PBEsol predicts that copper(I) gallium oxide [I4̄2d] has a V/N of 12 Å³ per atom. Measurements on CuGaO2 (R-3m) find a volume of 11.32 Å³/atom (diffraction).
r²SCAN gives Cd₂Hg₄TeS₃Se₂ [P1] a maximum zone-centre phonon frequency ω_max of the modelled cell of 270.8 cm^-1 and an excess enthalpy over a mechanical mixture of Cmc21 CdHg₂S₂Se and Cmc21 CdHg₂Te₂Se of 9.024 meV/atom.
PBEsol gives Ti₃InO [Cmmm] a DOS near E_F (about ±0.2 eV) of 0.719 states/eV per atom, a G_VRH of 52.57 GPa, a Young's modulus (Voigt–Reuss–Hill average) of 139.9 GPa, a Poisson's ratio (Hill) of 0.331, a v_L (polycrystal) of 5.816 km s⁻¹ and a polycrystalline shear wave velocity of 2.925 km s⁻¹.
r²SCAN predicts that SrBePH [P3m1] (remark: without LO-TO splitting) has an ω_max(Γ) of 1471 cm^-1.
r²SCAN predicts that LaBrI₂ [P2₁/m] has a formation energy from the elements of -2.1 eV per atom.
PBEsol gives In₄Ni₄BiSb₃ [P4̄3m] (remark: without LO-TO splitting) an ω_max(Γ) of 187 cm^-1.
HSE06+D3(BJ) gives calcium dichloride [P3̄m1] a computed bandgap energy of 6.8 eV. Experimentally, CaCl2 (Pnnm) has a band gap of 10.5 eV (single crystal, XPS and quantum yield).
HSE06 predicts that BaPdO3 [R-3] has a formation energy from the elements of -1.3 eV per atom.
HSE06 gives TiTa₂Nb₃ [P4/mmm] (uniaxial strain ∥ [110]: -1.5%) (remark: without LO-TO splitting) an ω_max(Γ) of 203 cm^-1.
r2SCAN+SOC gives HfNbC₂ [P6̄m2] a formation energy from the elements of -0.7 eV per atom.
HISS gives MgVO₃ [Cmcm] (uniaxial strain ∥ [001]: -3%) a largest local magnetic moment (spin contribution) of 0.781 μ_B, an elastic strain energy of 9.072 meV/atom and a stress along the uniaxial loading direction (positive for tension) of -7.084 GPa.
r²SCAN predicts that BaCu₂As₂ [P4/nmm] has a lowest Γ-point phonon frequency excluding acoustic modes (imaginary reported as negative) of 57.11 cm^-1.
PET-OMat-S (machine-learned potential) predicts that ordered Cd₀.₇₅Zn₀.₂₅S₀.₇₅Te₀.₂₅ [P3m1] (remark: without LO-TO splitting) has an ω_max(Γ) of 302 cm^-1.
r²SCAN gives NaTaN2 [I-42d] a m_e* of 0.71 m0.
PBEsol predicts that PdAgO₂ [P2/m] has a V/N of 13 Å³ per atom.
MACE-MPA-0 (machine-learned potential) predicts that MgRh₂NiC [P4/mmm] (remark: without LO-TO splitting) has an ω_max(Γ) of 427 cm^-1.
rVV10 gives Re2MoS3Se2Te [Cm] a G_VRH of 26.47 GPa, a Young's modulus (Voigt–Reuss–Hill average) of 66.95 GPa, a maximum zone-centre phonon frequency ω_max of the modelled cell of 390.6 cm^-1 and a Poisson's ratio (Hill) of 0.265.
r²SCAN gives BaPbTe2 [R3m] a directional harmonic mean hole mass ⟨1/m_h*⟩⁻¹ of 1.038 m0.
PET-OMat-S (machine-learned potential) predicts that ordered Ag₃AuTe₁.₅Se₀.₅ [R3] has a bulk modulus B of 42 GPa.
rev-vdW-DF2 gives Sr₃Ca₃PbS₈ [R3̄m] (remark: doubtful: the gap is so narrow that the bands may be inverted) a directional harmonic mean hole mass ⟨1/m_h*⟩⁻¹ of 0.380 m0.
MACE-MPA-0 (machine-learned potential) gives ordered MgS₀.₂₅Se₀.₂₅Te₀.₅ [P3m1] a G_VRH of 15.46 GPa, a Young's modulus (Voigt–Reuss–Hill average) of 41.56 GPa, a single-crystal elastic constant C11 of 66.04 GPa, a single-crystal elastic constant C12 of 35.74 GPa, a single-crystal elastic constant C13 of 30.41 GPa and a single-crystal elastic constant C33 of 74.84 GPa.
PET-MAD-S 1.6 (machine-learned potential) gives V₄Ru₆ZnIn [I4/mmm] a bulk modulus B of 196 GPa.
GW (G0W0 from HSE06) predicts that SrLa₂Se₂F₄ [I4/mmm] (keeping the SrLa₂S₂F₄ lattice) has a computed bandgap energy of 3.0 eV.
GAM gives Cs₂Ba₂BiSb [P4̄m2] a formation energy from the elements of -0.4 eV per atom.